Calculated properties

In2N5Sc2Y (Amm2)
functional: SCAN
remark: doubtful: it includes the strain energy of another functional's geometry
energy relative to the I4mm order: -0.636 meV/atom

Cd2HgTe6Zn3 (P3m1)
functional: Stillinger-Weber (force field)
shear modulus (Hill average): 19.40 GPa
Young's modulus (Hill average): 51.33 GPa
elastic constant C11: 81.30 GPa
elastic constant C12: 37.52 GPa
elastic constant C13: 31.50 GPa
elastic constant C33: 73.26 GPa

Cr5N6Ta (Cm), FM
functional: LDA
net magnetic moment: 0.00 μB/atom

InGaS2 (P-6m2)
functional: LDA
mean electron effective mass: 0.15 m_e

Co3NiSiPb (P3m1), -0.5% uniaxial strain along [0001]
functional: PBE
density of states within about 0.2 eV of the Fermi level: 1.186 states/eV per atom
spin polarisation near the Fermi level: -46.43 %
largest spin moment on one atom: 0.898 μB

AlBSb2 (R3m)
functional: LAK
remark: doubtful
density of states within about 0.2 eV of the Fermi level: 0.012 states/eV per atom

FePt (iron platinum) (R-3m)
functional: PBE
volume: 14.1 Å³/atom
measured: FePt (P4/mmm): volume = 13.70 Å³/atom (diffraction)

B1 rubidium bromide, (110) in-plane biaxial strain of +3%, no out-of-plane cell relaxation
functional: LDA
hole mass (harmonic mean over directions): 1.312 m_e
energy relative to the unstrained cell: 8.086 meV/atom
mean in-plane stress, positive in tension: 1.050 GPa

ordered Ta0.5Nb0.5C (P-6)
functional: revPBE
density of states within about 0.4 eV of the Fermi level: 0.547 states/eV per atom

AsGa3Sb2 (I-4m2)
functional: LDA
volume: 25.9 Å³/atom

Cs2NaYCl6 (cesium sodium yttrium chloride) (Fm-3m), pressurized to 1.5 GPa
functional: PBEsol
computed band gap: 5.02 eV

La2CoSnO6 (Fm-3m), at 5 GPa
functional: LDA
net magnetic moment: 0.00 μB/atom

BaPbHf2O6 (P4/mmm), -1.6% biaxial strain in the (001) plane
functional: SevenNet-0 (machine-learned potential)
volume: 14.3 Å³/atom

YCl3 (yttrium chloride), two-dimensional crystal, +1.5% equibiaxial in-plane strain
functional: PBEsol
electron affinity: 3.24 eV

BaSrRu2O6 (Imm2), +1% biaxial strain in the (001) plane
functional: LDA
remark: doubtful
net magnetic moment: 0.25 μB/atom

δ-molybdenum mononitride (P63mc), -3% strain applied along the [1-100] axis
functional: PET-MAD-S 1.6 (machine-learned potential)
remark: doubtful: the cells may differ in a second way, such as a distortion that only some of them made, so their differences needn't come from the stated change
energy relative to the unstrained cell: -1.169 meV/atom
uniaxial stress, positive in tension: -9.608 GPa

rutile MnF2 (P42/mnm), on the lattice of FeF2
functional: PBEsol
net magnetic moment: 0.00 μB/atom

Ni3PdSi4Ti4 (Pm)
functional: r2SCAN
formation energy: -0.86 eV/atom

BiCa2NbO6 (Pmm2)
functional: PBE
remark: doubtful
hole mass (harmonic mean over directions): 1.123 m_e

MgP2S6Sn, two-dimensional crystal, -1.6% equibiaxial in-plane strain
functional: PBEsol
mean electron effective mass: 0.68 m_e

HfSSe (P3m1)
functional: PET-OMAD-S+D3(BJ) (machine-learned potential)
bulk modulus: 45 GPa

SnSe2 (tin diselenide), two-dimensional crystal
functional: r2SCAN
ionization energy: 6.38 eV

PtY (Pnma), keeping the YNi lattice
functional: PBE
density of states within about 0.2 eV of the Fermi level: 0.565 states/eV per atom

N2NbV (Pmm2), (001) in-plane biaxial strain of -0.8%
functional: SevenNet-l3i5 (machine-learned potential)
remark: without LO-TO splitting
highest zone-center phonon frequency: 599 cm-1

Mn3SO6 (R-3)
functional: CHGNet 0.3.0 (machine-learned potential)
remark: not the ground state
elastic constant C44: 41.75 GPa
Poisson's ratio (Hill average): 0.402
longitudinal speed of sound in a polycrystal: 7.769 km/s
transverse speed of sound in a polycrystal: 3.140 km/s
elastic Debye temperature: 475.3 K

BiO3Sc (P63/mmc)
functional: PET-OMat-S+D3(BJ) (machine-learned potential)
volume: 15.4 Å³/atom
measured: BiO3Sc (C2): volume = 13.73 Å³/atom (diffraction)

C3Ge3Sn2 (P3m1)
functional: MACE-MPA-0 (machine-learned potential)
formation energy: 0.60 eV/atom

rhombohedral lanthanum manganite
functional: MACE-MPA-0 (machine-learned potential)
volume: 12.5 Å³/atom
measured: volume = 11.80 Å³/atom (diffraction)

CrFeB4 (P-6m2)
functional: PET-OMat-S (machine-learned potential)
volume: 7.9 Å³/atom

GeN8Si2Zn4Zr (P1)
functional: vdW-DF-cx
formation energy: -0.95 eV/atom

HfO6RuSr2 (P4/mmm)
functional: SevenNet-0 (machine-learned potential)
remark: without LO-TO splitting
highest zone-center phonon frequency: 755 cm-1

GeSi5 (I-4m2), (001) in-plane biaxial strain of -0.75%
functional: PBE
lowest optical phonon at the zone centre (negative if imaginary): 110.7 cm⁻¹